First-principles data

With r2SCAN, we obtain for the magnesium zinc oxide Mg5ZnO6 in C2/m, no. 12 a lattice constant a of 12.97 Å, a lattice constant b of 2.978 Å, a lattice constant c of 5.952 Å, a density of 4.199 g/cm³, a mean distance to the nearest neighbour of 2.095 Å and a β of the conventional cell of 103.3 °.
Calculations on the magnesium zirconium antimonide MgZrSb2 in R-3m, no. 166 with PBEsol yield a lattice constant a of 4.039 Å, a lattice constant c of 21.25 Å, a density of 5.959 g/cm³, a mean distance to the nearest neighbour of 2.922 Å and a shortest distance between two atoms of 2.915 Å.
With PBEsol, we obtain for MnP-type PdSi in Pnma a lattice constant a of 5.578 Å, a lattice constant b of 3.416 Å and a lattice constant c of 6.105 Å. As measured, it has a = 5.617, b = 3.391, c = 6.153 Å (diffraction, on the paper's own axes).
Calculations on a Se dopant on an I site in rock-salt thallium iodide (1 in 16) with PBE yield a lattice constant a of 7.039 Å, a mean distance from the doped site to its 6 nearest neighbours of 3.184 Å and a change in volume per atom of -3.193 %.
Calculations on a Sb dopant on a Pb site (4-fold site) in lead zirconium titanium oxide Pb3ZrTi2O9 in Pm, no. 6 (1 in 6) with PBEsol yield a lattice constant a of 5.760 Å, a lattice constant b of 3.981 Å, a lattice constant c of 8.962 Å, a mean distance from the doped site to its 4 nearest neighbours of 2.123 Å and a change in volume per atom of -0.116 %.
Calculations on the gallium aluminum oxide GaAlO3 in Cm, no. 8 with PBE yield a lattice constant a of 12.22 Å, a lattice constant b of 3.009 Å, a lattice constant c of 5.770 Å, a density of 4.664 g/cm³, a mean distance to the nearest neighbour of 1.841 Å and a β of the conventional cell of 103.8 °.
Calculations on WMoSe2S2 in P3m1 with r2SCAN+rVV10 yield a lattice constant a of 3.234 Å and a lattice constant c of 25.61 Å.
With PBE, we obtain for an Al dopant on a Sn site in SnHfS2Se2 in C2, no. 5 (1 in 5) a lattice constant a of 8.706 Å, a lattice constant b of 10.60 Å, a lattice constant c of 6.026 Å, a mean distance from the doped site to its 4 nearest neighbours of 2.333 Å and a change in volume per atom of -0.951 %.
Calculations on P substituting for O in HAlO2 in Pa-3 (1 in 16) with r2SCAN yield a lattice constant a of 4.968 Å, a mean distance from the doped site to its nearest neighbour of 1.770 Å and a change in volume per atom of 14.02 %.
Calculations on silica in P6_322, no. 182 with PBEsol yield a lattice constant a of 5.058 Å and a lattice constant c of 8.602 Å. Measurements on it find a = 5.01 Å (β-tridymite (intermediate)).
With PBEsol, we obtain for a slab model of the (111) surface of cadmium (about 13 Å thick) a lattice constant a of 3.083 Å and a mean distance to the nearest neighbour of 3.083 Å.
Calculations on Ga substituting for Cu in CuSnO2 in P4mm (25% Ga) with rev-vdW-DF2 yield a lattice constant a of 3.860 Å, a lattice constant c of 4.328 Å, a mean distance from the doped site to its 4 nearest neighbours of 1.930 Å and a change in volume per atom of 0.958 %.
With PBEsol, we obtain for the magnesium zinc oxide MgZn3O4 in Pm, no. 6 a lattice constant a of 5.193 Å, a lattice constant b of 3.256 Å, a lattice constant c of 5.609 Å and a β of the conventional cell of 90.01 °.
Calculations on BiAgKCsBr6 in F-43m, no. 216 with PBEsol yield a lattice constant a of 11.15 Å, a density of 4.634 g/cm³, a mean distance to the nearest neighbour of 2.992 Å and a mean distance from Br to its 2 nearest neighbours of 2.789 Å.
Calculations on a Bi dopant on a Te site (next to 2 Hg and 2 Zn) in mercury zinc telluride Hg2ZnTe3 in Imm2, no. 44 (16.7% Bi) with r2SCAN yield a lattice constant a of 4.530 Å, a lattice constant b of 13.71 Å, a lattice constant c of 6.437 Å, a mean distance from the doped site to its 4 nearest neighbours of 2.767 Å and a change in volume per atom of 0.912 %.
With r2SCAN+D3(BJ), we obtain for a Nb dopant on a Hf site (next to 4 Se and 2 Te) in Hf2TeSe3 in P-3m1, no. 164 (8.33% Nb) a lattice constant a of 7.541 Å, a lattice constant c of 6.422 Å, a mean distance from the doped site to its 6 nearest neighbours of 2.691 Å and a change in volume per atom of -1.403 %.
Calculations on zinc-blende GaBi in F-43m with PBEsol yield a lattice constant a of 6.327 Å, a density of 7.309 g/cm³, a mean distance to the nearest neighbour of 2.740 Å and a shortest distance between two atoms of 2.740 Å.
Calculations on Fe substituting for Ga in In2GaAlP4 in P3m1 (1 in 4) with PBE yield a lattice constant a of 4.043 Å, a lattice constant c of 13.31 Å, a mean distance from the doped site to its 4 nearest neighbours of 2.391 Å and a change in volume per atom of -0.363 %.
Calculations on As substituting for Te in TiMoS2Te2 in P-6m2 (1 in 8) with PBE+D3(BJ) yield a lattice constant a of 3.372 Å, a lattice constant c of 12.42 Å, a mean distance from the doped site to its 3 nearest neighbours of 2.543 Å and a change in volume per atom of -1.655 %.
Calculations on Sn2Si4C5Ge in Cm, no. 8 with r2SCAN yield a lattice constant a of 17.34 Å, a lattice constant b of 3.343 Å, a lattice constant c of 5.946 Å, a density of 4.925 g/cm³, a mean distance to the nearest neighbour of 1.977 Å and a β of the conventional cell of 109.4 °.
Calculations on Na2LiGaAs2 in Cmce with PBE yield a lattice constant a of 12.19 Å, a lattice constant b of 14.19 Å, a lattice constant c of 5.915 Å, a density of 3.538 g/cm³, a mean distance to the nearest neighbour of 2.745 Å and a shortest distance between two atoms of 2.558 Å. In the lab, it shows a = 12.051, b = 14.034, c = 5.908 Å (diffraction, on the paper's own axes).
With PBE, we obtain for the lithium palladium antimonide LiPd2Sb in Fm-3m, no. 225 a lattice constant a of 6.369 Å, a density of 8.782 g/cm³, a mean distance to the nearest neighbour of 2.758 Å and a shortest distance between two atoms of 2.758 Å.
Calculations on Zr2GeSiO8 in Cmm2 with PBE yield a lattice constant a of 6.507 Å, a lattice constant b of 6.558 Å and a lattice constant c of 6.138 Å.
With r2SCAN, we obtain for A15 IrNb3 a lattice constant a of 5.147 Å. As measured, it has a = 5.135 Å (A15).